DFT results

Compound & Symmetry & Theory & Result & observed \\
\hline
Na$_3$ScB$_2$O$_6$ & P-1 & HSE06 & calculated direct gap E$_g$^dir 5.49 eV & - \\
CoF2 & Fm-3m & r2SCAN+rVV10 & mean atomic volume 10 Å^3/atom & CoF2 (P42/mnm): volume 11.69 Å³/atom (diffraction) \\
Al$_6$CuCo & Pmc2$_1$ & r2SCAN & modulus of elasticity in shear 69 GPa; elastic modulus 172 GPa & - \\
PtMnO$_4$ & Cmmm & r2SCAN & mass density 8.66 g/cm^3; energy relative to the most stable decomposition products 26 meV per atom; cohesion energy 4.67 eV atom⁻¹; electronic density of states at the Fermi level N(E$_F$) 0.04 per eV per atom & - \\
alpha-NaAlO2 & R-3m & r2SCAN & low-frequency dielectric constant 8 & - \\
CrAgSe$_2$ & R-3m & r2SCAN+rVV10 & modulus of elasticity in shear 23 GPa; elastic modulus 63 GPa & - \\
FeCuNa$_2$O$_4$ & R-3m & r2SCAN+U & magnetization M 0.4 μB/atom & - \\
BiSrRb & P-62m & r2SCAN+rVV10 & bulk modulus K 21 GPa & - \\